Zr₃Ba₂F₁₆ (P1̄, triclinic) was studied in PBE0, where its computed bandgap energy equals 9.10 eV. RhLiNa₂H₄ (I4/mmm, tetragonal) was studied in PBE0, where its computed bandgap energy equals 1.40 eV. Fe₂Na₃S₄ (Cmmm, orthorhombic) was studied in DFT (PBEsol), where its computed bandgap energy equals 0.00 eV. Within r2SCAN meta-GGA, MnCuCsF₆ (C2/c, monoclinic) is found to have a computed bandgap energy of 0.79 eV. Within r²SCAN+rVV10, EuLi₂GeS₄ (I4̄2m, tetragonal) is found to have a computed bandgap energy of 0.31 eV. Measurements on it find a band gap of 2.54 eV. CsLuSe2 (P63/mmc) was studied in HSE06 hybrid DFT, where its computed bandgap energy equals 2.71 eV. Within HSE06 hybrid DFT, AuCs₃Se₂ (R3̄c, rhombohedral) is found to have a computed bandgap energy of 2.77 eV. Within HSE06 hybrid DFT, Chevrel-phase Mo₃Te₄ is found to have a computed bandgap energy of 0.00 eV. In experiments on Mo3Te4 (R-3), the band gap is 0 eV (hR15, a metal, no gap). Within HSE06 hybrid DFT, AlMg₂Si₂N₅ (P1, triclinic) is found to have a computed bandgap energy of 5.43 eV. AlSbTe (R3) was studied in DD-r²SCANH with spin-orbit coupling, where its computed bandgap energy equals 2.49 eV. GaBeAc (P6₃/mmc, hexagonal) was studied in r2SCAN meta-GGA, where its computed bandgap energy equals 0.00 eV. Within HSE06 hybrid DFT, PbRa₂PoO₆ (C2/m, monoclinic) is found to have a computed bandgap energy of 0.68 eV.